Calculated properties

Within DFT-HSE06, monoclinic WO3 in P2_1/c, no. 14 is found to have a calculated electronic band gap of 2.60 eV. In the lab, WO3 (P21/c) shows a band gap of 2.6 eV. rutile NiF2 in P42/mnm was studied in rVV10, where its elastic modulus C33 equals 211 GPa, its elastic modulus C44 equals 38.2 GPa and its elastic modulus C66 equals 93.7 GPa. When it is measured, the C33 is 220.8 GPa (300 K, ultrasonic pulse superposition), the C44 is 46.5 GPa (300 K, ultrasonic pulse superposition) and the C66 is 99.4 GPa (300 K, ultrasonic pulse superposition).